Computed values

r²SCANh predicts that Cd6 Cu12 S12 Sb2 Si5 Te11 (P1) has a calculated E_gap of 0.32 eV.
r2SCAN gives scandium vanadate (ScVO4) (P-1) an atomic volume of 14.2 Å^3/atom. As measured, ScVO4 (I41/amd) has a volume of 11.72 Å³/atom (diffraction).